First-principles data

According to DFT-r2SCAN, BaMoCoAs2 (space group I-4m2) has a formation energy of -0.60 eV atom⁻¹.

At the DFT-r2SCAN level, Cs2AuSn2 (space group Cmcm) shows a crystallographic density D_x of 5.11 g/cm³, an energy relative to the most stable decomposition products of 244 meV per atom, a crystal binding energy relative to isolated atoms of 2.44 eV atom⁻¹ and a DOS at E_F of 0.49 per eV per atom.

According to DFT-r2SCAN, K2Sn2BiAs (space group Pmn21) has a cell volume per atom of 35.1 Å^3/atom.

At the DFT-r2SCAN level, Zr3Re2 (space group I4/mmm) shows a formation energy of -0.21 eV atom⁻¹.

At the DFT-r2SCAN level, LiAsH2 (space group C2) shows a r2SCAN electronic dielectric constant of 4.13.

According to phonons alone in PBEsol, at 300 K, Ti2ZnB2 (space group Cmmm) has an electron MFP at 300 K of 13.2 nm.

According to r²SCAN+rVV10, K3Pd2AuH7 (space group Pmmm) has a formation energy of -0.24 eV atom⁻¹.

At the r²SCAN+rVV10 level, Bi2SeCl (space group R-3m) shows a formation energy of -0.58 eV atom⁻¹.

At the DFT-r2SCAN level, BaAu2As4 (space group I4/mmm) (non-spin-polarized) shows a cell volume per atom of 25.9 Å^3/atom.

At the r²SCAN+rVV10 level, NaTa3O7 (space group I-4m2) shows a crystallographic density D_x of 8.58 g/cm³, an energy relative to the most stable decomposition products of 120 meV per atom, a crystal binding energy relative to isolated atoms of 7.04 eV atom⁻¹ and a DOS at E_F of 0.11 per eV per atom.

At the DFT-r2SCAN level, ThBe2Sn2 (space group P-3m1) shows a crystallographic density D_x of 7.52 g/cm³, an energy relative to the most stable decomposition products of 262 meV per atom, a crystal binding energy relative to isolated atoms of 4.12 eV atom⁻¹ and a DOS at E_F of 0.18 per eV per atom.

At the DFT-HSE06 level, silver bismuth sulphide (space group R-3m) shows a computed band gap of 1.10 eV. As measured, AgBiS2 (alloy, Fm-3m) has a band gap of 0.79 eV (photothermal deflection spectroscopy).

At the DFT-r2SCAN level, Ti2Os3Sb2 (space group R3m) shows a formation energy of -0.36 eV atom⁻¹.

At the r²SCAN+rVV10 level, ZrTiSe4 (space group Imma) shows a cell volume per atom of 24.1 Å^3/atom. As measured, ZrTiSe4 (P2/m) has a volume of 23.13 Å³/atom (diffraction).

According to r²SCAN+rVV10, from the optical spectrum, Ti2VAu (space group P42/mmc) has a plasma frequency of the Drude term of 2.89 eV.

At the DFT-r2SCAN level, RbPd2Se3 (space group P-3m1) shows a high-frequency relative permittivity of 10.31.

At the r²SCAN+rVV10 level, CaY2BiPo2 (space group P-3m1) shows a crystallographic density D_x of 7.27 g/cm³, an energy relative to the most stable decomposition products of 1 meV per atom, a crystal binding energy relative to isolated atoms of 4.40 eV atom⁻¹ and a DOS at E_F of 0.28 per eV per atom.

At the DFT-r2SCAN level, YPaAl2C3 (space group P21/m) shows a cell volume per atom of 14.4 Å^3/atom.

At the DFT-r2SCAN level, Ca2InN (space group Cmcm) shows a solar absorptance of a flat surface of 52 % and a light transmittance τ_v of a layer of thickness 200 nm under daylight illumination of 0.0 %.

At the DFT-r2SCAN level, tin difluoride (space group P4/nmm) shows a cell volume per atom of 21.4 Å^3/atom. Measurements on SnF2 (P212121) find a volume of 18.11 Å³/atom (diffraction).

At the DFT-r2SCAN level, AgMo6Se8 (space group R-3) shows a magnetic moment of 0.00 μB per atom.

According to r²SCAN+D4, cubic arsenious oxide has a formation energy of -1.28 eV atom⁻¹. In the lab, it shows a formation enthalpy of -314 kcal/mol (octahedral, 298 K).

At the DFT-r2SCAN level, Ni3AgN (space group Pm-3m) shows a degree of spin polarization of the current of 2 %, a minimum directional plasma frequency of 3.62 eV, a largest plasma energy ħω_p along any direction of 3.62 eV, a bulk resistivity times mean free path, ρ_0λ of 12.0 10⁻¹⁶ Ω m², a ρλ along the best axis of 12.0 10⁻¹⁶ Ω m² and a product of bulk resistivity and mean free path along the least favourable axis of 12.0 10⁻¹⁶ Ω m².

According to G₀W₀@r²SCAN, GaGeSe (space group R-3m) (start: r²SCAN) has a G0W0-corrected r2SCAN minimum direct band gap of 1.32 eV and a lowest direct bandgap relative to the fundamental bandgap (one-shot GW from r2SCAN) of 0.00 eV.